First-principles data

Calculations on a freestanding sheet of ZrSSe with hybrid DFT (HSE06) yield a calculated min. direct gap of 2.050 eV.
With B3LYP, we obtain for rhombohedral Al4NPAs2 (space group R3m, rhombohedral) a calculated min. direct gap of 0.858 eV.
Calculations on trigonal WMoS2Se2 (space group P3m1, trigonal) (+0.75% biaxial strain in the (0001) plane) with PBE+D3(BJ) yield a calculated min. direct gap of 1.356 eV. Experimentally, WMoS2Se2 (alloy, P63/mmc) has an optical gap of 1.74 eV (nanostructure, UV-Vis absorbance).
Calculations on monoclinic MgCdZn2Te4 (space group Cm, monoclinic) (-0.75% biaxial strain in the (001) plane) with HSE06@PBE yield a calculated min. direct gap of 2.004 eV.
Calculations on orthorhombic Sr2ZrSnO6 (space group Pmm2, orthorhombic) with WC yield a calculated min. direct gap of 2.803 eV.
With hybrid DFT (HSE06), we obtain for cinnabar-type mercuric oxide a calculated min. direct gap of 2.416 eV.
With HSE06@PBE, we obtain for SnGeSe2 (space group Pmc21) (+1% uniaxial strain along [100]) a calculated min. direct gap of 1.136 eV.
Calculations on TaO2F (space group P4/mmm) (+1.5% uniaxial strain along [110], other dimensions held) with HSE06@PBE yield a calculated min. direct gap of 4.258 eV. Experiment gives unstrained TaO2F (Pm-3m) an optical gap of 4.1 eV (powder, diffuse reflectance).
With B3LYP, we obtain for diamond cubic silicon a calculated min. direct gap of 3.899 eV. Experimentally, it has a smallest direct gap of 3.4 eV (diamond, approximate).
Calculations on rhombohedral MgZnHfSnO6 (space group R3, rhombohedral) (+1.2% uniaxial strain along [0001]) with DFT (LDA) yield a calculated min. direct gap of 3.198 eV.
Calculations on Pb2OFCl (space group Cmme) with r²SCAN0 yield a calculated min. direct gap of 4.745 eV.
With HSEsol, we obtain for Bi2SeTe2 (space group R-3m) a calculated min. direct gap of 0.329 eV. Measurements on Bi2SeTe2 (R-3m) find a band gap of 0.3 eV (kawazulite, rhombohedral tetradymite-type, single crystal, 295 K, infrared reflectance with Kramers-Kronig analysis).
Calculations on ScAlN2 (space group R-3m) with AM05 yield a calculated min. direct gap of 2.487 eV.
With hybrid DFT (HSE06), we obtain for NaLaZr2O6 (space group Imm2) a calculated min. direct gap of 5.440 eV.
Calculations on LiAgGeO3 (space group Pmm2) (+1% uniaxial strain along [001], other dimensions held) with HSE06@PBE yield a calculated min. direct gap of 2.513 eV.
Calculations on Hf3TiO8 (space group P-4m2) (on the lattice of Hf3ZrO8) with DFT (PBEsol) yield a calculated min. direct gap of 2.289 eV.